DFT results

HSE gives MgCoTeO6 (space group P-31c) a sizes of the largest moments within atomic spheres (Co) of 0.97 μB.

HSE predicts that Ag3PdF6 (space group Fmmm) has a sizes of the largest moments within atomic spheres (Pd) of 0.67 μB.

HSE gives Zn2Mn(PO4)2 (space group P21/c) a sizes of the largest moments within atomic spheres (Mn) of 4.22 μB.

HSE predicts that Ca2TaMoO6 (space group C2/m) has a sizes of the largest moments within atomic spheres (Mo) of 1.65 μB.

HSE predicts that Ni3OF5 (space group Pmn21) has a sizes of the largest moments within atomic spheres (Ni) of 1.80 μB and a sizes of the largest moments within atomic spheres (O) of 0.81 μB.

HSE gives K4Cu3CdF12 (space group Im-3m) a sizes of the largest moments within atomic spheres (Cu) of 0.85 μB.

Measurements on BiCrO3 (monoclinic distorted perovskite, C2/c) find an ordered moment of 2.55 μB (powder, for Cr, neutron diffraction). HSE predicts that BiCrO3 (space group R-3c) has a sizes of the largest moments within atomic spheres (Cr) of 2.42 μB.

HSE predicts that Ba2PdOsO6 (space group C2/m) has a sizes of the largest moments within atomic spheres (Os) of 0.87 μB and a sizes of the largest moments within atomic spheres (O) of 0.20 μB.

HSE predicts that YAl6Si18O2N30 (space group P1) has a sizes of the largest moments within atomic spheres (N) of 0.30 μB.

HSE gives K3Ca(AsO4)2 (space group C2/m) a sizes of the largest moments within atomic spheres (O) of 0.41 μB.

HSE predicts that Cu5SnO4(BO3)2 (space group P21/c) has a sizes of the largest moments within atomic spheres (Cu) of 0.76 μB.

HSE gives LaNi2O4 (space group C2/c) a sizes of the largest moments within atomic spheres (Ni) of 1.67 μB and a sizes of the largest moments within atomic spheres (O) of 0.10 μB.